r²SCAN+rVV10 predicts that Hg4PoTe3 (P-43m) has a bulk modulus K of 32 GPa. r²SCAN+rVV10 predicts that magnesium selenide (MgSe) (No. 217) has a bulk modulus K of 37 GPa. When MgSe (Fm-3m) is measured, the bulk modulus is 62.8 GPa (powder, energy-dispersive X-ray diffraction under pressure). r²SCAN+U+rVV10 predicts that Fe3O3(OH)3·H2O (No. 19) has a bulk modulus K of 107 GPa. r²SCAN+rVV10 gives Cu3GaTe4 (No. 121) a bulk modulus K of 62 GPa. r2SCAN predicts that Y6Al2O (No. 225) has a bulk modulus K of 65 GPa. r²SCAN+rVV10 gives Sc2Ge2TeF13 (No. 2) a bulk modulus K of 47 GPa. r2SCAN gives Cu10In4Ga5AlS20 (No. 1) a bulk modulus K of 80 GPa. r²SCAN+U predicts that LiYCu2O4 (No. 139) has a bulk modulus K of 154 GPa. r2SCAN predicts that NbCrC2 (No. 166) has a bulk modulus K of 264 GPa. r²SCAN+U gives Cu2NiCl6 (No. 12) a bulk modulus K of 19 GPa. r2SCAN predicts that Zn2AsN3 (No. 44) has a bulk modulus K of 167 GPa. r2SCAN gives Cu3CrTe2S2 (Cmm2) a bulk modulus K of 38 GPa. r2SCAN predicts that Ca3Nb4O12F2 (No. 166) has a bulk modulus K of 135 GPa. r²SCAN+rVV10 predicts that Ba5Ti4Ge(BO3)10 (No. 167) has a bulk modulus K of 111 GPa. r2SCAN predicts that WRe4OsC3 (No. 187) has a bulk modulus K of 418 GPa. r2SCAN gives Co7H (R-3m) a bulk modulus K of 207 GPa. r2SCAN predicts that Co2NiAl4 (No. 123) has a bulk modulus K of 138 GPa. r2SCAN gives Hf2Ti3Co2Pd13 (No. 123) a bulk modulus K of 191 GPa. r2SCAN predicts that Th2CoC2 (No. 139) has a bulk modulus K of 137 GPa. r2SCAN gives FeGa3 (P2/c) a bulk modulus K of 71 GPa. r2SCAN predicts that MgBeH4 (No. 88) has a bulk modulus K of 57 GPa. PBEsol predicts that CaCeEuYBi2Au2O12 (No. 1) has a bulk modulus K of 101 GPa. PBEsol gives Y4Fe3CoB4 (P-42m) a bulk modulus K of 66 GPa. r²SCAN+U gives SrGe2VO6 (Pbcn) a bulk modulus K of 96 GPa. r²SCAN+U predicts that Cu2CdMnIn2O6 (No. 6) has a bulk modulus K of 127 GPa. r²SCAN+U gives Cu2Ni7O12 (No. 12) a bulk modulus K of 158 GPa. r²SCAN+U predicts that Ba11Fe6O8(AsO3)2(AsO4)6 (No. 166) has a bulk modulus K of 65 GPa. r²SCAN+U gives Cs2BaU2O7 (No. 139) a bulk modulus K of 68 GPa. r2SCAN gives Sr2La2Mn3AlSi4B12 (C2) a bulk modulus K of 116 GPa. r2SCAN gives Zr3O (No. 166) a bulk modulus K of 138 GPa. r2SCAN predicts that Co4Sn (No. 87) has a bulk modulus K of 159 GPa. r²SCAN+U predicts that TiVO4 (P21) has a bulk modulus K of 218 GPa.